Formula & Symmetry & Case & experiment & Functional & Remark & Result \\
\hline
WHfO$_{4}$ & P2$_{1}$/c & - & - & LDA & - & shortest distance from Hf to its first shell of neighbours 2.035 Å; longest distance from Hf to its first shell of neighbours 2.125 Å \\
CoLi$_{6}$Cl$_{8}$ Suzuki phase & - & - & volume 17.99 Å³/atom (diffraction) & PET-OMat-S (machine-learned potential) & - & volume 18.2 Å³ per atom \\
Mo$_{2}$SSe$_{3}$ & P$\bar{3}$m1 & -1.6% biaxial strain parallel to (0001) & - & GFN1-xTB (tight binding) & doubtful: it relaxed to a cell whose proportions differ from the given one's by over 8% & calculated band gap 0.91 eV \\
MoV$_{2}$S$_{6}$ & P4$_{2}$/mnm & - & - & r2SCAN & - & density of states within about 0.4 eV of the Fermi level 0.657 states/eV per atom \\
MnMgSe$_{2}$ & Cm & +0.5% biaxial strain parallel to (001) & - & PET-OMat-S+D3(BJ) (machine-learned potential) & - & energy relative to the unstrained cell 0.231 meV/atom; mean in-plane stress, positive in tension 0.287 GPa \\
GaInSc$_{2}$O$_{6}$ & R3 & uniaxial [1$\bar{1}$00] strain of +1.5% & - & PBEsol & - & volume 11.4 Å³ per atom \\
BiTaK$_{2}$O$_{6}$ & Fm$\bar{3}$m & - & - & r2SCAN & - & lowest optical phonon at the zone centre (negative if imaginary) 94.88 cm⁻¹; birefringence (extraordinary less ordinary index) 0.000 \\
PtSn4-type Sn$_{4}$Ir & - & +0.75% biaxial strain parallel to (001) & - & r2SCAN & - & lattice constant a 6.391 Å; lattice constant b 11.75 Å; lattice constant c 6.250 Å; density 9.439 g/cm³; mean distance to the nearest neighbour 2.767 Å; shortest distance from Ir to its first shell of neighbours 2.767 Å \\
Pb2SSe & P3m1 & - & - & LDA & - & volume 31.6 Å³ per atom \\
AlGa$_{2}$InO$_{6}$ & Cm & - & - & PBE & - & volume 11.6 Å³ per atom \\
Ge5Si & P-3m1 & -2% biaxial strain in the (0001) plane & - & r2SCAN & - & lowest optical phonon at the zone centre (negative if imaginary) 41.84 cm⁻¹ \\
CdZnBe$_{10}$O$_{12}$ & P1 & +3% biaxial strain parallel to (010) & - & MACE-MPA-0 (machine-learned potential) & - & energy relative to the unstrained cell 13.85 meV/atom; mean in-plane stress, positive in tension 8.731 GPa \\
cubic BaTiO3 & Pm-3m & +2% uniaxial strain along [111], other dimensions held & unstrained BaTiO3 (Pm-3m): band gap 3.41 eV (thermal gap from high-temperature equilibrium conductivity (above 600 C), conductivity minimum vs PO2) & r2SCANh & - & calculated band gap 2.73 eV \\
Zn$_{2}$HgCd$_{3}$S$_{6}$ & Cm & uniaxial [100] strain of -1.2% & - & RPBE & - & hole mass (harmonic mean over directions) 0.424 m_e \\
Mo3Ru3Al5 & Cm & -1.2% biaxial strain in the (001) plane & - & LDA & - & density of states within about 0.4 eV of the Fermi level 0.702 states/eV per atom; energy relative to the unstrained cell 3.292 meV/atom; mean in-plane stress, positive in tension -3.322 GPa \\
GaInSb2 & P3m1 & +2% biaxial strain in the (0001) plane & - & LDA & doubtful & energy relative to the unstrained cell 7.737 meV/atom \\
Cu$_{2}$MgO$_{4}$ & R3m & - & - & MACE-MPA-0 (machine-learned potential) & - & volume 10.5 Å³ per atom \\
NbScBa$_{2}$O$_{6}$ & P4/mmm & uniaxial [110] strain of +2% & - & PBEsol & doubtful & hole mass (harmonic mean over directions) 1.627 m_e \\
PbSi$_{3}$C$_{2}$Ge$_{2}$ & P3m1 & - & - & LDA & doubtful: it includes the strain energy of another functional's geometry & energy of formation 0.28 eV per atom \\
Se$_{5}$Te & C2 & - & - & PBE+D3(BJ) & - & shortest distance from Te to its first shell of neighbours 2.664 Å; longest distance from Te to its first shell of neighbours 2.664 Å \\
AlGa$_{4}$P$_{5}$ & R3m & - & - & SevenNet-0+D3(BJ) (machine-learned potential) & - & energy of formation -0.44 eV per atom \\
AsAlO$_{3}$ & R3m & external pressure of 6 GPa & - & PBE & - & change in volume -5.269 % \\
Cd$_{3}$Cu$_{2}$P$_{10}$ & R3m & - & - & PBE & doubtful & hole mass (harmonic mean over directions) 0.472 m_e \\
NiCoSb$_{6}$ & C2/m & - & - & r2SCAN & - & density of states within about 0.4 eV of the Fermi level 0.390 states/eV per atom \\
cubic GaAs & - & -1.5% biaxial strain parallel to (001) & unstrained GaAs (F-43m): volume 22.59 Å³/atom (diffraction) & GFN1-xTB (tight binding) & - & volume 23.7 Å³ per atom \\
TiTaNbC3 & P3m1 & - & - & SCAN & - & density of states within about 0.4 eV of the Fermi level 0.313 states/eV per atom \\
BiSbSeTe$_{2}$ & P2$_{1}$/m & +0.8% biaxial strain parallel to (010) & - & HSE06+D3(BJ) & - & calculated smallest direct gap 0.620 eV \\
SnSr$_{3}$O & Pm$\bar{3}$m & keeping the Ca$_{3}$SnO lattice & - & PBEsol & - & density of states within about 0.2 eV of the Fermi level 0.043 states/eV per atom \\
SnGe$_{3}$ & P3m1 & - & - & r2SCAN+SOC & doubtful: it includes the strain energy of another functional's geometry & energy of formation 0.07 eV per atom \\
WSSe & - & sheet, +0.8% biaxial strain in its plane & - & Stillinger-Weber (force field) & - & energy relative to the unstrained cell 1.776 meV/atom; mean in-plane stress, positive in tension 1.173 N/m \\
CaIrO3 & Cmcm & +0.5% biaxial strain in the (001) plane & unstrained CaIrO3 (Cmcm): volume 11.31 Å³/atom (205 K, diffraction) & PET-OMat-S (machine-learned potential) & - & volume 11.7 Å³ per atom \\
ZrBaO$_{3}$ & I4/mcm & uniaxial [001] strain of -0.5% & unstrained ZrBaO3 (Pm-3m): volume 14.73 Å³/atom (diffraction) & PBEsol & - & volume 14.6 Å³ per atom \\